MACE-MPA-0 (machine-learned potential) predicts that CrZrCN (#8) has a formation energy from the elements of -0.68 eV per atom. DFT-PBE gives Fe2CoNi (#123) a formation energy from the elements of 0.00 eV per atom. DFT (r2SCAN) predicts that NbTi3C4 (#166) (remark: doubtful: it includes the strain energy of another functional's geometry) has a formation energy from the elements of -0.96 eV per atom. DFT (r2SCAN) predicts that Ca4SnBi (#99) has a formation energy from the elements of -0.75 eV per atom. MACE-MPA-0 (machine-learned potential) gives Cu4Sn4AsP3 (#215) a formation energy from the elements of 0.30 eV per atom. PET-OMat-S (machine-learned potential) gives Ge3C (#186) a formation energy from the elements of 0.55 eV per atom. PET-MAD-S 1.6 (machine-learned potential) gives BaLu2Ta (#187) a formation energy from the elements of 0.44 eV per atom. DFT (LDA) predicts that ScGaN2 (P3m1) (remark: doubtful: it includes the strain energy of another functional's geometry) has a formation energy from the elements of -1.27 eV per atom. SevenNet-0 (machine-learned potential) gives Pb3HgTe4 (#160) a formation energy from the elements of -0.30 eV per atom. DFT (r2SCAN) gives trigonal magnesium bismuthide a formation energy from the elements of -0.31 eV per atom. When Mg3Bi2 (P-3m1) is measured, the formation enthalpy is -150 kJ/mol, or -0.32 eV/atom (298 K, thermochemical tables). DFT (LDA) predicts that Ti3Hf3C4Si2 (#156) (remark: doubtful: it includes the strain energy of another functional's geometry) has a formation energy from the elements of -0.89 eV per atom. optB88-vdW gives CoNi2Cu (#10) (remark: doubtful: it includes the strain energy of another functional's geometry) a formation energy from the elements of 0.09 eV per atom. DFT-PBE predicts that Zr3TiSe8 (#38) has a formation energy from the elements of -1.18 eV per atom. LAK predicts that ZrN (zirconium mononitride) (#216) (remark: doubtful: it includes the strain energy of another functional's geometry) has a formation energy from the elements of -1.54 eV per atom. Measurements on ZrN (B1, Fm-3m) find a formation enthalpy of -365.5 kJ/mol. MACE-MPA-0 (machine-learned potential) predicts that CoCuAl (#156) has a formation energy from the elements of -0.04 eV per atom. MACE-MPA-0 (machine-learned potential) gives HfZrTi2O8 (Pmm2) a formation energy from the elements of -3.22 eV per atom. MACE-MPA-0 (machine-learned potential) predicts that MoReSSe3 (#156) (remark: doubtful: it includes the strain energy of another functional's geometry) has a formation energy from the elements of -0.40 eV per atom. PBE+U gives SrNiC2O6 (#166) a formation energy from the elements of -2.12 eV per atom. revTPSS gives Hf2Ta3C5 (R-3m) (remark: doubtful: it includes the strain energy of another functional's geometry) a formation energy from the elements of -0.91 eV per atom. DFT (r2SCAN) predicts that HfMoN2 (P-6m2) (remark: doubtful: it includes the strain energy of another functional's geometry) has a formation energy from the elements of -1.10 eV per atom. AM05 predicts that Sn5SiC6 (#157) (remark: doubtful: it includes the strain energy of another functional's geometry) has a formation energy from the elements of 0.64 eV per atom. MACE-MPA-0 (machine-learned potential) gives Ca3Cd8 (#229) a formation energy from the elements of -0.24 eV per atom. DFT-PBE predicts that TaNbO5 (#25) has a formation energy from the elements of -2.79 eV per atom. MACE-MPA-0 (machine-learned potential) gives Zr2InB (#194) a formation energy from the elements of -0.47 eV per atom.